BiY3O6 [R-3], In substitutional on Y, substitution level 1/12
functional: HSE06
unit-cell edge length a: 9.642 Å
lattice parameter c: 11.42 Å
mean distance between the dopant and its 6 nearest neighbours: 2.268 Å
relative change in volume per atom: -0.806 %

Hf4SeS [P-6m2], Ti substitutional on Hf (3-fold site), substitution level 1/16
functional: r2SCAN
unit-cell edge length a: 3.400 Å
lattice parameter c: 11.94 Å
mean distance between the dopant and its 3 nearest neighbours: 2.581 Å
relative change in volume per atom: -0.938 %

YAcRb2Se4 [P2/m]
functional: r2SCAN
unit-cell edge length a: 7.662 Å
unit cell dimension b: 4.415 Å
lattice parameter c: 8.372 Å

ScLa3O6 [Cmc21], N substitutional on O (site 1 of 4), substitution level 1/24
functional: HSE06
unit-cell edge length a: 9.406 Å
unit cell dimension b: 11.88 Å
lattice parameter c: 5.831 Å
average distance from the dopant site to its nearest neighbor: 2.116 Å
relative change in volume per atom: 0.570 %

monoclinic indium orthoniobate, Li substitutional on In, substitution level 1/8
functional: HSE06
unit-cell edge length a: 4.826 Å
unit cell dimension b: 5.832 Å
lattice parameter c: 5.168 Å
mean distance between the dopant and its 6 nearest neighbours: 2.211 Å
relative change in volume per atom: 0.895 %

MoCu5 [P4/mmm], Au substituting for Cu (site 2 of 3), 1 in 45
functional: r2SCAN
unit-cell edge length a: 2.564 Å
lattice parameter c: 11.21 Å
mean distance between the dopant and its 12 nearest neighbours: 2.607 Å
relative change in volume per atom: 1.016 %

Al2InAs3 [Cmc21], Se substitutional on As (next to 3 Al and 1 In), doped with 16.7% selenium
functional: r2SCAN
unit-cell edge length a: 12.53 Å
unit cell dimension b: 7.182 Å
lattice parameter c: 6.677 Å
mean distance between the dopant and its 4 nearest neighbours: 2.597 Å
relative change in volume per atom: 2.036 %

CuBS2 [I-42d], Ag substituting for Cu, 1 in 10
functional: r2SCAN
unit-cell edge length a: 5.031 Å
lattice parameter c: 9.023 Å
mean distance between the dopant and its 4 nearest neighbours: 2.427 Å
relative change in volume per atom: 1.529 %

Mn5VNb4 [P4/mmm]
functional: r2SCAN
unit-cell edge length a: 3.015 Å
lattice parameter c: 15.08 Å
density: 8.447 g/cc
mean NN distance: 2.603 Å
closest atom–atom distance: 2.548 Å

ScGe2TaO8 [I-4m2]
functional: r2SCAN
unit-cell edge length a: 6.572 Å
lattice parameter c: 6.209 Å

wolframite-type NiMoO4 [P2/c]
functional: PBEsol
remark: not the ground state
unit-cell edge length a: 4.507 Å
unit cell dimension b: 5.611 Å
lattice parameter c: 4.853 Å
density: 5.917 g/cc
mean NN distance: 1.866 Å
conventional-cell β: 90.70 °

tetragonal yttrium sulfide fluoride
functional: HSE06
unit-cell edge length a: 3.769 Å
lattice parameter c: 6.818 Å
density: 4.800 g/cc
mean NN distance: 2.563 Å
closest atom–atom distance: 2.442 Å
experiment: a = 3.77, c = 6.8 Å (α (PbFCl type), X-ray powder diffraction), density = 4.79 g/cm³ (tetragonal PbFCl type, X-ray density)

UCu2Ge2 [I4/mmm], Zn substituting for Ge, 1 in 10
functional: PBEsol
unit-cell edge length a: 3.980 Å
lattice parameter c: 10.22 Å
mean distance between the dopant and its 5 nearest neighbours: 2.379 Å
relative change in volume per atom: -0.217 %

Sc4Zn [I4/mmm], Li substituting for Zn, 1 in 5
functional: r2SCAN
unit-cell edge length a: 3.286 Å
lattice parameter c: 21.05 Å
mean distance between the dopant and its 8 nearest neighbours: 2.919 Å
relative change in volume per atom: 0.588 %

Zr2Hf3C4N [R-3m], O substitutional on N, substitution level 1/4
functional: r2SCAN
unit-cell edge length a: 3.290 Å
lattice parameter c: 40.16 Å
mean distance between the dopant and its 6 nearest neighbours: 2.386 Å
relative change in volume per atom: 0.057 %

W2P3 [C2/m]
functional: r2SCAN
unit-cell edge length a: 12.72 Å
unit cell dimension b: 3.218 Å
lattice parameter c: 9.255 Å

hexagonal titanium diboride
functional: r2SCAN
unit-cell edge length a: 3.025 Å
lattice parameter c: 3.223 Å
experiment: a = 3.028 Å (hexagonal)

Pt3VTe8 [P-3m1], Ta substitutional on Pt (site 2 of 2), substitution level 1/9
functional: rVV10
unit-cell edge length a: 4.060 Å
lattice parameter c: 22.92 Å
mean distance between the dopant and its 6 nearest neighbours: 2.816 Å
relative change in volume per atom: 1.471 %

Tl2Li3Br5 [C2/m]
functional: HSE06
unit-cell edge length a: 14.74 Å
unit cell dimension b: 4.247 Å
lattice parameter c: 10.20 Å
density: 4.833 g/cc
mean NN distance: 2.713 Å
conventional-cell β: 116.9 °

GaB2As2Sb [Cm]
functional: r2SCAN
unit-cell edge length a: 6.395 Å
unit cell dimension b: 11.19 Å
lattice parameter c: 3.641 Å

ZnCa [P63/mmc]
functional: r2SCAN
remark: doubtful: the k-mesh, or the interpolation on it, may be too coarse
unit-cell edge length a: 4.325 Å
lattice parameter c: 14.30 Å

ScSiSe3, Ge substitutional on Si in a sheet, substitution level 1/8
functional: HSE06
unit-cell edge length a: 6.508 Å
distance between the outermost atomic planes: 3.466 Å
mean distance between the dopant and its 4 nearest neighbours: 2.351 Å
relative change in area per atom: 0.327 %

VTaSi [P-62m]
functional: r2SCAN
unit-cell edge length a: 6.691 Å
lattice parameter c: 3.405 Å

TaAg3SSe3 [R3m]
functional: r2SCAN
unit-cell edge length a: 8.642 Å
lattice parameter c: 10.99 Å

PdPt5Te12 [C2/m], Se substitutional on Te (site 1 of 4), substitution level 1/24
functional: r²SCAN+D3(BJ)
unit-cell edge length a: 6.896 Å
unit cell dimension b: 11.95 Å
lattice parameter c: 11.47 Å
mean distance between the dopant and its 3 nearest neighbours: 2.578 Å
relative change in volume per atom: -0.845 %

GeSi5 [Pmm2], Ga substituting for Si (site 1 of 7), 1 in 40
functional: r2SCAN
unit-cell edge length a: 3.868 Å
unit cell dimension b: 11.65 Å
lattice parameter c: 5.484 Å
mean distance between the dopant and its 4 nearest neighbours: 2.396 Å
relative change in volume per atom: 0.256 %

W2RuCuAl4 [Pmm2], Zn substituting for Al (next to 6 Al, 2 Cu and 4 W), 1 in 16
functional: r2SCAN
unit-cell edge length a: 2.942 Å
unit cell dimension b: 4.345 Å
lattice parameter c: 8.914 Å

Sc3AuIn2 [P4/mmm]
functional: r2SCAN
unit-cell edge length a: 3.348 Å
lattice parameter c: 11.45 Å

RuB2 [Pmmn], Si substituting for Ru, 6.25% Si
functional: r2SCAN
unit-cell edge length a: 2.870 Å
unit cell dimension b: 4.644 Å
lattice parameter c: 4.019 Å
mean distance between the dopant and its 8 nearest neighbours: 2.159 Å
relative change in volume per atom: -0.386 %

AgScFr2Cl6 [I4/mmm]
functional: r2SCAN
unit-cell edge length a: 7.452 Å
lattice parameter c: 10.54 Å

W4V5 [I4/mmm], Ti substitutional on vanadium (8-fold site), substitution level 1/15
functional: r2SCAN
unit-cell edge length a: 9.206 Å
lattice parameter c: 3.082 Å
mean distance between the dopant and its 8 nearest neighbours: 2.691 Å
relative change in volume per atom: 0.831 %

AlB2-type zirconium boride [P6/mmm]
functional: r2SCAN
unit-cell edge length a: 3.166 Å
lattice parameter c: 3.553 Å
experiment: a = 3.167, c = 3.531 Å (AlB2-type hexagonal (C32), ceramic, X-ray diffraction)